First-principles data

[GGA-PBEsol] GdScO3 [Pnma]: unit cell dimension a = 5.716 Å, b = 7.900 Å, c lattice constant = 5.446 Å, ρ = 6.758 g/cc, mean nearest-neighbour distance = 2.115 Å, shortest Sc–neighbor distance in the first coordination shell = 2.074 Å; vs experiment: a = 5.481, c = 7.929 Å (orthorhombic perovskite, Pbnm setting, on the paper's own axes), density = 6.638 g/cm³ (perovskite, from unit-cell volume)
[HSE] cubic CaSiO3 perovskite [Pm-3m]: unit cell dimension a = 3.567 Å, ρ = 4.249 g/cc, mean nearest-neighbour distance = 1.931 Å; vs experiment: density = 4.23 g/cm³ (perovskite, 298 K)
[r²SCAN] Rb2ZrClI3Br2 [Cm], +3% [001] uniaxial strain: unit cell dimension a = 10.77 Å, b = 11.55 Å, c lattice constant = 7.926 Å, ρ = 3.890 g/cc, mean nearest-neighbour distance = 2.868 Å, shortest Zr–neighbor distance in the first coordination shell = 2.457 Å
[r²SCAN] SrCu2O2 [I41/amd], -1% uniaxial strain along [001]: unit cell dimension a = 5.487 Å, c lattice constant = 9.697 Å, ρ = 5.613 g/cc, mean nearest-neighbour distance = 1.948 Å, shortest Sr–neighbor distance in the first coordination shell = 2.427 Å, d_max from Sr to its first coordination shell = 2.744 Å; vs experiment: unstrained SrCu2O2 (I41/amd): a = 5.48 Å (single crystal, X-ray diffraction), density = 5.51 g/cm³ (single crystal, direct density measurement)
[GGA-PBEsol] half-Heusler LuNiSb, pressure: 4 GPa: unit cell dimension a = 6.113 Å, ρ = 10.33 g/cc, mean nearest-neighbour distance = 2.647 Å, shortest Lu–neighbor distance in the first coordination shell = 2.647 Å, d_max from Lu to its first coordination shell = 2.647 Å, volumetric change = -3.387 %; vs experiment: LuNiSb (F-43m) at ambient pressure: a = 6.226 Å (295 K, powder X-ray diffraction)
[r²SCAN] orthorhombic Cu3Ge, -1% [001] uniaxial strain: unit cell dimension a = 4.189 Å, b = 5.268 Å, c lattice constant = 4.476 Å, ρ = 8.852 g/cc, mean nearest-neighbour distance = 2.563 Å, shortest Cu–neighbor distance in the first coordination shell = 2.554 Å; vs experiment: Cu3Ge (Pmmn): a = 4.2 Å (on the paper's own axes)
[r²SCAN] Ir-Cu compound Ir4Cu3 [R3], pressure: 10 GPa: unit cell dimension a = 6.926 Å, c lattice constant = 6.464 Å, ρ = 17.80 g/cc, mean nearest-neighbour distance = 2.588 Å, shortest Ir–neighbor distance in the first coordination shell = 2.602 Å, d_max from Ir to its first coordination shell = 2.649 Å
[GGA-PBEsol] Ga2Al4N3As3 [Cm]: unit cell dimension a = 13.33 Å, b = 3.538 Å, c lattice constant = 8.458 Å, ρ = 4.442 g/cc, mean nearest-neighbour distance = 2.090 Å, angle β between the conventional lattice vectors a and c = 105.4 degrees
[HSE] InAl4As2Sb3 [Cm], -1% [010] uniaxial strain: unit cell dimension a = 14.13 Å, b = 4.231 Å, c lattice constant = 10.50 Å, ρ = 4.472 g/cc, mean nearest-neighbour distance = 2.564 Å, shortest In–neighbor distance in the first coordination shell = 2.764 Å
[r²SCAN] TlAt [Fm-3m]: unit cell dimension a = 7.161 Å, ρ = 7.494 g/cc, mean nearest-neighbour distance = 3.581 Å
[r²SCAN] IrSbAs [P2_1/c]: unit cell dimension a = 6.384 Å, b = 6.345 Å, c lattice constant = 6.443 Å, ρ = 10.80 g/cc, mean nearest-neighbour distance = 2.527 Å, angle β between the conventional lattice vectors a and c = 113.6 degrees; vs experiment: density = 11.04 g/cm³ (arsenopyrite, 298 K)
[r²SCAN] La-Ru-Ir compound La4RuIr [Cmmm]: unit cell dimension a = 9.546 Å, b = 9.592 Å, c lattice constant = 4.312 Å, ρ = 7.140 g/cc, mean nearest-neighbour distance = 2.862 Å
[r²SCAN] ScRu6P4 (scandium ruthenium phosphide) [P-6m2]: unit cell dimension a = 6.886 Å, c lattice constant = 3.653 Å, ρ = 8.584 g/cc, mean nearest-neighbour distance = 2.386 Å; vs experiment: a = 6.9, c = 3.625 Å (single crystal, single-crystal X-ray diffraction)
[r²SCAN] Cs2CdCl2Br2 [I4/mmm]: unit cell dimension a = 5.347 Å, c lattice constant = 17.63 Å, ρ = 4.012 g/cc, mean nearest-neighbour distance = 2.954 Å
[r²SCAN] Rh2Co3Ni [C2/m], +1% uniaxial strain along [001]: unit cell dimension a = 8.422 Å, b = 2.597 Å, c lattice constant = 7.288 Å, ρ = 10.13 g/cc, mean nearest-neighbour distance = 2.527 Å, shortest Rh–neighbor distance in the first coordination shell = 2.537 Å
[r²SCAN] SnGe (tin germanide) [C2/m]: unit cell dimension a = 14.30 Å, b = 4.335 Å, c lattice constant = 7.519 Å, ρ = 5.530 g/cc, mean nearest-neighbour distance = 2.562 Å, angle β between the conventional lattice vectors a and c = 99.68 degrees
[r²SCAN] Cd2Sn2As2BiSb [C2], +2.4% [100] uniaxial strain: unit cell dimension a = 14.55 Å, b = 6.227 Å, c lattice constant = 6.446 Å, ρ = 6.030 g/cc, mean nearest-neighbour distance = 2.717 Å, shortest Bi–neighbor distance in the first coordination shell = 2.894 Å
[HSE] Sr2ScNbO6 (strontium scandium niobium oxide) [R-3]: unit cell dimension a = 5.704 Å, c lattice constant = 13.87 Å, ρ = 5.214 g/cc, mean nearest-neighbour distance = 2.104 Å
[r²SCAN] In6PSb5 [Pmm2]: unit cell dimension a = 4.557 Å, b = 13.72 Å, c lattice constant = 6.430 Å, ρ = 5.487 g/cc, mean nearest-neighbour distance = 2.747 Å
[r²SCAN] BaCa3Se4 (barium calcium selenide) [P4/mmm], pressure: 8 GPa: unit cell dimension a = 4.184 Å, c lattice constant = 11.72 Å, ρ = 4.642 g/cc, mean nearest-neighbour distance = 2.856 Å, shortest Ba–neighbor distance in the first coordination shell = 2.959 Å, d_max from Ba to its first coordination shell = 3.067 Å
[r²SCAN+D3(BJ)] Al2S3 (aluminum sulfide) [C2/m], biaxial ε_∥ = -2%, (001) plane: unit cell dimension a = 13.07 Å, b = 3.605 Å, c lattice constant = 9.275 Å, ρ = 2.304 g/cc, mean nearest-neighbour distance = 2.202 Å, shortest S–neighbor distance in the first coordination shell = 2.160 Å; vs experiment: unstrained Al2S3 (wurtzite, P63mc): density = 2.55 g/cm³
[r²SCAN] Hf2SiO [P6_3/mmc], biaxial ε_∥ = +0.5%, (0001) plane: unit cell dimension a = 3.044 Å, c lattice constant = 14.53 Å, ρ = 11.43 g/cc, mean nearest-neighbour distance = 2.424 Å, shortest Si–neighbor distance in the first coordination shell = 2.762 Å, d_max from Si to its first coordination shell = 3.044 Å
[r²SCAN] Ba-Pt-Zn-In compound BaPtZnIn [R3m]: unit cell dimension a = 4.507 Å, c lattice constant = 18.19 Å, ρ = 7.982 g/cc, mean nearest-neighbour distance = 2.883 Å
[r²SCAN] In-Bi compound In4Bi [P-3m1], -0.8% [1-100] uniaxial strain: unit cell dimension a = 3.450 Å, c lattice constant = 13.39 Å, ρ = 7.979 g/cc, mean nearest-neighbour distance = 3.311 Å, shortest In–neighbor distance in the first coordination shell = 3.280 Å, d_max from In to its first coordination shell = 3.488 Å